DFT results

crystal & space group & case & method & volume [Å³ per atom] & experimental value \\
\hline
C10H12N2O8S2 & P-1 & (001) plane strained biaxially by +1% & HSE06+D3 & 10 & unstrained C10H12N2O8S2 (P-1): volume 10.53 Å³/atom (diffraction) \\
Ti3Nb3Pt2 & R32 & - & LDA & 16 & - \\
W3Mo3Pt2 & P-4m2 & -2.4% biaxial strain in the (001) plane & PET-OMat-S (machine-learned potential) & 15 & - \\
Cu4ZrCd & F-43m & - & PBEsol & 14 & - \\
Sn3VS4Te4 & C2 & - & MACE-MPA-0 (machine-learned potential) & 28 & - \\
ordered WSe1.25Te0.75 & P3m1 & (0001) plane strained biaxially by +2% & PET-OMat-S+D3(BJ) (machine-learned potential) & 22 & - \\
FeMnCsCl6 & P-31m & - & PBEsol & 29 & - \\
carbon dioxide & Pbcn & - & rev-vdW-DF2 & 15 & CO2 (Pa-3): volume 14.82 Å³/atom (150 K, diffraction) \\
Mn2Co4SiGe & P4/mmm & - & r2SCAN & 11 & - \\
BaCr2O5 & Pmmn & - & CHGNet 0.3.0 (machine-learned potential) & 15 & - \\
Pt7Cr & Fm-3m & - & r2SCAN & 15 & - \\
AlZnAg2Sc4 & R-3m & - & PBEsol & 19 & - \\
Sn3MnO8 & R-3m & - & rev-vdW-DF2 & 12 & - \\
PbAs2O6 & P-31m & - & MACE-MPA-0 (machine-learned potential) & 13 & - \\
ilmenite cadmium metastannate & - & - & HSE06 & 13 & - \\
perovskite rubidium calcium hydride & - & (001) plane strained biaxially by +1.6% & HSE06 & 19 & unstrained RbCaH3 (Pm-3m): volume 18.80 Å³/atom (diffraction) \\